[AM05] rhombohedral Lu2C3N6 (#155), (10-10) biaxial strain, ε = +0.75%: mean atomic volume = 15.3 A^3/atom [measured: unstrained Lu2C3N6 (R32): volume = 15.16 Å³/atom (293 K, diffraction)]